First-principles data

* trigonal CoRhBi₂ [#164]: OFR2 net magnetic moment μ 0.00 μB per atom
* cubic LiCa₄B₃N₆ [#229]: HSE calculated band gap 3.35 eV
* monoclinic B₂As [#12]: r2SCAN+rVV10 shear modulus μ 57 GPa, Young's modulus (Y) 132 GPa
* orthorhombic CuAuS [#63]: r²SCAN ρ 8.73 g/cm^3, decomposition energy (negative if stable) 54 meV per atom, crystal binding energy relative to isolated atoms 3.57 eV per atom
* monoclinic Ni₂Pd₅Te [#12], double counting: following, bands: pbesol, kelvin: 600: PBEsol+DMFT at 600 K, paramagnetic energy gap from paramagnetic DMFT 0.0 eV, m*/m_DFT from DMFT 5.60, Sommerfeld coefficient γ per formula unit from DMFT 124.4 mJ/(mol K²), maximum single-axis long-lived local moment of the paramagnetic phase from DMFT 0.81 Bohr magnetons, largest single-axis instantaneous local moment from dynamical mean-field theory 1.09 Bohr magnetons
* monoclinic Ru₂AgP₃ [#11]: r2SCAN+rVV10 V/N 14.7 Å³/atom
* MgB12H9 [P-3m1]: the RPA on the volume (on r2SCAN's orbitals) V_RPA 10.50 Å³/atom
* CoPd5 [P4/mmm], double counting: fixed, bands: pbesol, kelvin: 600: PBEsol+DMFT at 600 K with a fixed double counting, paramagnetic energy gap from paramagnetic DMFT 0.0 eV, maximum single-axis long-lived local moment of the paramagnetic phase from DMFT 1.89 Bohr magnetons, largest single-axis instantaneous local moment from dynamical mean-field theory 2.05 Bohr magnetons
* r-BS [R-3m]: r2SCAN+rVV10 bulk modulus B0 60 GPa [observed: bulk modulus = 42.2 GPa (rhombohedral r-BS, powder, 300 K, synchrotron X-ray diffraction in diamond anvil cell)]
* Mn2AlC [P63/mmc], double counting: fixed, bands: pbesol, kelvin: 600: PBEsol+DMFT at 600 K with a fixed double counting, paramagnetic energy gap from paramagnetic DMFT 0.0 eV, m*/m_DFT from DMFT 3.05, Sommerfeld coefficient γ per formula unit from DMFT 82.9 mJ/(mol K²), maximum single-axis long-lived local moment of the paramagnetic phase from DMFT 1.26 Bohr magnetons, largest single-axis instantaneous local moment from dynamical mean-field theory 2.24 Bohr magnetons
* orthorhombic boric oxide [#36]: HSE calculated min. direct gap 10.03 eV
* orthorhombic SrTcO₃ [#36]: HSE calculated min. direct gap 2.91 eV
* Ti2SiS5 [P-1]: r2SCAN+rVV10 calculated band gap 0.00 eV
* trigonal Nb₄V₃Mn₁₁ [#164], (101̄0) slab: r²SCAN E_surf 2.13 J/m2
* SrCu3O4 [Cmmm]: r2SCAN+U bulk modulus B0 99 GPa
* rhombohedral ordered Rb₀.₅Li₀.₅NO₃ [#148], (011̄2) slab: r²SCAN E_surf 0.19 J/m2
* K4AgCuSiF12 [Immm]: r2SCAN+U+rVV10 formation energy -2.76 eV per atom
* barium hexaferrite (BaFe₁₂O₁₉): r2SCAN+U ρ 5.26 g/cm^3, decomposition energy (negative if stable) 0 meV per atom [observed: density = 5.33 g/cm³ (magnetoplumbite (M-type), 298 K)]
* orthorhombic MgFeMoO₄ [#74]: r2SCAN+U, by a search for non-collinear orders total magnetization from a noncollinear calculation 3.29 μB per formula unit
* monoclinic GdCd₄O(BO₃)₃ [#8]: r²SCAN V/N 12.0 Å³/atom [observed: volume = 12.04 Å³/atom (293 K, diffraction)]
* rhombohedral chromic oxide [#155], transition: Néel: HSE06 fit to orders, Monte Carlo antiferromagnetic ordering temperature T_N by HSE06 total-energy mapping 227 K [observed: Cr2O3 (R-3c): Néel temperature = 307.5 K]
* CuCd4O5 [I4/m]: r2SCAN+U V/N 12.3 Å³/atom
* triclinic RaRhCuH₆ [#1]: r²SCAN net magnetic moment μ 0.00 μB per atom
* monoclinic Sn₂NbTe₆ [#10]: r2SCAN+rVV10 ρ 6.40 g/cm^3, decomposition energy (negative if stable) 102 meV per atom, crystal binding energy relative to isolated atoms 3.43 eV per atom, electronic density of states at the Fermi level N(EF) 0.40 per eV per atom